{"compound": "Ir2PtNiSi4", "space_group": "Pm", "method": "PBEsol", "ΔHf [eV/atom]": -0.7}
{"compound": "SrTiN2", "space_group": "P4/nmm", "system": "at 20 GPa", "method": "r2SCAN", "remark": "doubtful", "conduction-band effective mass [m₀]": 0.23}
{"compound": "GaAlAsSb", "space_group": "P3m1", "system": "on the lattice of GaAlPSb", "method": "r2SCAN", "calculated Eg [eV]": 0.9}
{"compound": "In2Ga2Sb3P", "space_group": "R3m", "system": "+2% biaxial strain in the (0001) plane", "method": "PBE", "volume [A^3/atom]": 32}
{"compound": "HgZnSe2", "space_group": "P3m1", "method": "PBEsol", "volume [A^3/atom]": 26}
{"compound": "MoN", "space_group": "P6_3/mmc", "method": "r2SCAN", "N(E) within ~0.2 eV of EF [states/eV per atom]": 0.356, "relative energy E_rel (reference: P63mc structure) [meV per atom]": 11.91}
{"compound": "CdZn4S5", "space_group": "I-4m2", "system": "on the lattice of CdZn4Se5", "method": "HSE06", "calculated lowest direct band-gap energy E_dir [eV]": 2.262, "observed": "CdZn4S5 (alloy, F-43m): band gap = 3.25 eV (film, 190 nm, optical absorption)"}
{"compound": "HfZrN2", "space_group": "C2/m", "system": "-3.6% uniaxial strain along [010]", "method": "PW91", "N(E) within ~0.2 eV of EF [states/eV per atom]": 0.304}
{"compound": "Ge2Au2Te5", "space_group": "P-3m1", "system": "P-3m1 order with 29% unlike pairs", "method": "PBE", "N(E) within ~0.4 eV of EF [states/eV per atom]": 0.427}
{"compound": "In3GaAs4", "space_group": "P-43m", "system": "+1.6% uniaxial strain along [111]", "method": "HSE06", "calculated Eg [eV]": 0.2, "observed": "unstrained In0.75Ga0.25As (alloy, F-43m): band gap = 0.57 eV (12 K, band-to-band photoluminescence peak)"}
{"compound": "anatase-type ZrO2", "method": "LDA", "bulk modulus K [GPa]": 193, "observed": "ZrO2 (ZrO2 type, 7-coordinated, P21/c): bulk modulus = 210 GPa"}
{"compound": "LiBiTeO6", "space_group": "Imma", "system": "+1% biaxial strain in the (001) plane", "method": "PBEsol", "calculated lowest direct band-gap energy E_dir [eV]": 0.345}